Calculated properties

Bi2ScAlO6 in R3 | MACE-MPA-0 (machine-learned potential) | V/N: 12.9 Å³/atom
TaNb2W3 in P4/mmm | TPSS | V/N: 16.8 Å³/atom
CaCuSiGe2 in I4mm | DFT-PBEsol | V/N: 17.9 Å³/atom
Si2CSn in Fmm2 | DFT-PBEsol | V/N: 18.5 Å³/atom
LaZr2Ir2 in I4/mmm, at 2 GPa | PET-MAD-S 1.6 (machine-learned potential) | V/N: 22.4 Å³/atom
Ti2CO in P4/mmm | DFT-HSE06 | V/N: 9.7 Å³/atom
AgCd2AlTe4 in I-42m, +1.5% biaxial strain in the (001) plane | DFT (LDA) | V/N: 30.9 Å³/atom
In4AlPAs4 in Imm2 | r2SCAN+rVV10 | V/N: 26.4 Å³/atom
MgPbBeSnTe4 in P2/m | SG4 | V/N: 26.7 Å³/atom
AgGa in P-6m2 | DFT-PBEsol | V/N: 16.5 Å³/atom [measured: AgGa (Pm-3m): volume = 15.94 Å³/atom (diffraction)]
BeHgCdS3 in Imm2 | DFT-HSE06 | V/N: 21.3 Å³/atom
GdNbO4 in I41/amd | PBE0 | V/N: 15.0 Å³/atom
Y3RhGa3Si2 in P-62m | DFT-PBEsol | V/N: 18.6 Å³/atom
Ca2LaNbO6 in C2/m | SevenNet-l3i5+D3(BJ) (machine-learned potential) | V/N: 14.3 Å³/atom
ordered Sn0.5Ge0.5 in Imm2 | SOGGA | V/N: 28.2 Å³/atom
rock-salt SrO, -1.2% biaxial strain in the (110) plane | PBEsol+D3 | V/N: 16.4 Å³/atom [measured: unstrained SrO (Fm-3m): volume = 17.18 Å³/atom (diffraction)]